DFT results

LiZnPO4 in R3 by r2SCAN -> volume 11.6 Å³/atom; vs observed: volume = 11.61 Å³/atom (293 K, diffraction)